First-principles data

crystal & symmetry & system & experiment & theory & remark & result \\
\hline
Zr2SbN & P63/mmc & - & - & r²SCAN & - & crystallographic density D$_x$ 7.55 g/cm3; cohesive energy E$_c$ 5.91 eV per atom; density of states at the Fermi level 0.403 per eV per atom \\
In$_3$Se$_4$ & P1, #1 & - & - & r2SCAN+rVV10 & - & bulk elastic modulus 31 GPa \\
Al$_4$SnGeTe$_2$ & I-42m, #121 & wavelength: 248 & - & HSE06 with independent particles, at long wavelengths & - & long-wavelength refractive index (HSE06-IPA) 3.12; long-wavelength birefringence in the independent-particle approximation with HSE06 bands 0.017 \\
tetragonal Cu2ZnTiS4 & I-42m & - & - & HSEsol & - & volume 18.5 Å3/atom \\
CsRbBi$_2$ & P2$_1$/c, #14 & temperature: 300 & - & Boltzmann equation in the hybrid HSE06 & - & orientation-averaged phonon thermal conductivity at 300 K calculated with the HSE06 hybrid functional 0.25 W/mK; HSE06-BTE phonon thermal conductivity at 300 K, minimised over all directions 0.21 W/mK; max-to-min anisotropy ratio of the phonon thermal conductivity at 300 K from HSE06 BTE calculations 1.57; HSE06-BTE average phonon linewidth normalized by frequency at 300 K 5.12 %; κ$_C$/(κ$_P$ + κ$_C$) at 300 K (phonon BTE, HSE06) 23.33 % \\
BaCaSi4 & I-4m2 & (213) surface & - & r²SCAN & - & surface energy per unit area 0.63 J m⁻² \\
HfTiGeO$_6$ & P2$_1$/c, #14 & - & - & r²SCAN & - & G 98 GPa; Young's modulus of elasticity 257 GPa \\
Mg$_2$TiO$_3$ & P-1, #2 & - & - & r²SCAN & - & heat of formation -2.86 eV per atom \\
MnSn$_2$ & I4/mcm, #140 & - & - & r²SCAN & - & net magnetic moment μ 0.00 μB per atom \\
Mn$_6$TeO$_{12}$ & R-3, #148 & - & - & HSE06 & - & site magnetic moment (max.) 3.29 Bohr magnetons; net magnetization 0.00 T; energy advantage of parallel spin alignment over the best alternative arrangement -24 meV per magnetic atom \\
LaAgO$_2$ & P6$_3$/mmc, #194 & - & - & r²SCAN & - & G 23 GPa; Young's modulus of elasticity 64 GPa \\
monoclinic PrSb3S6 & P21/m & - & - & HSE06 & 4f levels left out & theoretical min. direct gap 1.56 eV; theoretical band gap with SOC 1.49 eV \\
WB$_6$O$_{12}$ & Pnnm, #58 & - & - & HSE06 & - & theoretical min. direct gap 4.71 eV; theoretical band gap with SOC 4.59 eV; crystallographic density D$_x$ 3.74 g/cm3; signed distance to the hull of all other phases (positive above) 131 meV per atom \\
ThSn$_2$N & P4/nmm, #129 & (102) face & - & r2SCAN+rVV10 & - & work function φ 3.70 eV \\
RuIr$_3$BeSi$_2$ & Pnma, #62 & - & - & r²SCAN & - & G 129 GPa; Young's modulus of elasticity 336 GPa \\
ScZr$_2$N$_3$ & P6$_3$mc, #186 & - & - & PBEsol & - & theoretical energy gap 0.00 eV \\
Tl$_5$VO$_5$ & I-4, #82 & - & - & r2SCAN+rVV10 & - & net magnetic moment μ 0.00 μB per atom \\
Ag3Au3Ge10P12 & R3m & - & - & r2SCAN+rVV10 & - & heat of formation -0.06 eV per atom \\
TaW$_3$O$_{12}$(NO$_2$) & C2, #5 & - & - & r2SCAN+U & - & theoretical min. direct gap 2.06 eV \\
rhombohedral NdOF & - & - & - & HSE06 & 4f levels left out & theoretical min. direct gap 6.04 eV \\
YSi5O & R-3m & temperature: 300 & - & Boltzmann equation in PET-MAD, on a structure that the potential relaxed and DFT didn't & - & relative coherence contribution to the lattice thermal conductivity at 300 K (BTE, machine-learned potential) 1.27 %; proportion of heat-carrying phonon scattering due to 4-phonon interactions at 300 K (Peierls-Boltzmann equation, machine-learning force field) 5.1 %; phonon mean free path at which the normalized cumulative κ$_L$ reaches 0.5 (BTE with an MLFF, T = 300 K) 38.5 nm; 300 K lattice thermal conductivity (LTC) along a from the Peierls–Boltzmann equation using a machine-learned potential 26.45 W/mK; lattice contribution to the thermal conductivity along b at 300 K (Boltzmann transport, ML interatomic potential) 26.45 W/mK; lattice thermal conductivity along the c axis at 300 K (BTE, MLIP) 7.82 W/mK \\
NaVO$_3$ & R3c, #161 & (10-14) face & - & r²SCAN & may be polar & surface energy per unit area 1.72 J m⁻² \\
Rb$_2$TeO$_3$ & P-3, #147 & (01-11) face & - & r²SCAN & perhaps lowered by a distortion & surface energy per unit area 0.25 J m⁻² \\
Mg$_4$RhPtAgCd & P4/mmm, #123 & - & - & r²SCAN & - & volume 16.8 Å3/atom \\
Ti$_5$Si$_3$C & P6$_3$/mcm, #193 & (10-12) face & - & r²SCAN & - & surface energy per unit area 2.21 J m⁻² \\
BaHfSe3 & P63/mmc & start: HSE06 & - & G0W0 from HSE06 with spin-orbit coupling & - & energy margin of the class assignment at the G0W0 level 0.62 eV; signed inversion gap at the G0W0 level (negative when bands are inverted) 0.62 eV \\
La$_4$Ni$_2$O$_9$ & P2/c, #13 & - & - & r2SCAN+U & the magnetic order is undecided & site magnetic moment (max.) 1.48 Bohr magnetons; net magnetization 0.12 T; energy advantage of parallel spin alignment over the best alternative arrangement 0.0 meV per magnetic atom \\
ZnAlSiN3 & Cm & - & - & r²SCAN & - & net magnetic moment μ 0.00 μB per atom \\
CaCdO2 & R-3m & - & Cd0.5Ca0.5O (alloy, Fm-3m): optical gap = 2.83 eV & HSE06 & - & theoretical min. direct gap 3.98 eV \\
monoclinic Cs3AlBi2(010) surface & P21/c & - & - & r2SCAN+rVV10 & perhaps lowered by a distortion & surface energy per unit area 0.28 J m⁻² \\
Ca$_2$Tm$_3$As$_3$TeS & Cm, #8 & temperature: 300 & - & Boltzmann equation in the hybrid HSE06 & - & average lattice thermal conductivity at 300 K from the Boltzmann transport equation (HSE06) 4.13 W/mK; HSE06-BTE phonon thermal conductivity at 300 K, minimised over all directions 2.85 W/mK; max-to-min anisotropy ratio of the phonon thermal conductivity at 300 K from HSE06 BTE calculations 2.06; HSE06-BTE average phonon linewidth normalized by frequency at 300 K 1.41 %; κ$_C$/(κ$_P$ + κ$_C$) at 300 K (phonon BTE, HSE06) 3.36 % \\
CoZn$_2$Sn & P4$_2$/mnm, #136 & - & - & r²SCAN & - & crystallographic density D$_x$ 7.54 g/cm3; signed distance to the hull of all other phases (positive above) 136 meV per atom; cohesive energy E$_c$ 2.62 eV per atom; density of states at the Fermi level 0.19 per eV per atom \\